- VFe2NiPt (space group P2/m), superlattice with a 1 + 1 repeat: vdW-DF2 (remark: doubtful) theoretical energy gap 0.00 eV
- anti-CdI2-type Ti2O: BEEF-vdW theoretical energy gap 0.00 eV
- MnS2 (space group P-3m1): LDA theoretical energy gap 0.00 eV [experiment: MnS2 (Pa-3): band gap 2.0 eV (approximate value quoted from Zhou et al.)]
- TiFe2Al (space group Fm-3m): PBEsol+DMFT theoretical energy gap 0.00 eV
- orthorhombic VIr: r2SCAN+SOC theoretical energy gap 0.00 eV
- TiWSi2O8 (space group Imm2), superlattice with a 1 + 1 repeat: LDA theoretical energy gap 0.00 eV
- AuCu3 (space group I4/mmm): LAK theoretical energy gap 0.00 eV [experiment: AuCu3 (Fm-3m): band gap 0 eV (a metal, no gap)]
- ordered Hf2Zr0.5Ti0.5N (space group Cmmm), superlattice with a 2 + 2 repeat: HSE06 theoretical energy gap 0.00 eV
- rock-salt NbC: WC theoretical energy gap 0.00 eV [experiment: band gap 0 eV (NaCl type, a metal, no gap)]
- ordered Sn0.5Ge0.5O2 (space group P-421m), superlattice with a 2 + 2 repeat: HSE06 theoretical energy gap 3.08 eV
- ordered Si0.5Ge0.5S2 (space group Pc), superlattice with a 2 + 2 repeat: GW (G₀W₀@r2SCAN) theoretical energy gap 4.42 eV
- ordered Si0.5Ge0.5SSe (space group C2/m), superlattice with a 2 + 2 repeat: M06-SX theoretical energy gap 2.76 eV
- Cu5Au5Sn2 (space group P21), superlattice with a 2 + 2 repeat: HSE06 theoretical energy gap 0.00 eV
- ordered Mo0.5W0.5Pt2Co (space group C2/m), superlattice with a 2 + 2 repeat: r2SCAN theoretical energy gap 0.00 eV
- Te2As2S, free-standing 2D crystal, bilayer, parallel stacking, Te over As: HSE06+D3 theoretical energy gap 1.22 eV
- full-Heusler FeCo2Ge: HISS theoretical energy gap 0.00 eV
- ZrVPt4Ga2 (space group P-6m2), superlattice with a 1 + 1 repeat: PBEsol+DMFT theoretical energy gap 0.00 eV
- CsAg2IBrCl (space group Pmmn), superlattice with a 2 + 2 repeat: HSE06 theoretical energy gap 3.34 eV
- SiP, free-standing 2D crystal, bilayer, parallel stacking, P over P: vdW-DF3-opt2 theoretical energy gap 1.21 eV
- YLuNb2O8 (space group P-1), superlattice with a 2 + 2 repeat: HSE06 theoretical energy gap 5.28 eV
- α-CuGaO2: PBEsol+U theoretical energy gap 1.65 eV [experiment: band gap 2.55 eV (powder, optical absorption)]
- GeScBiS2Te2 (space group Pmm2), superlattice with a 2 + 2 repeat: r2SCAN theoretical energy gap 0.00 eV
- Nb2Mo2C3 (space group R-3m), superlattice with a 2 + 2 repeat: HSE06 theoretical energy gap 0.00 eV
- ordered Fe3Al0.5Ga0.5 (space group Pmmn), superlattice with a 2 + 2 repeat: r2SCAN theoretical energy gap 0.00 eV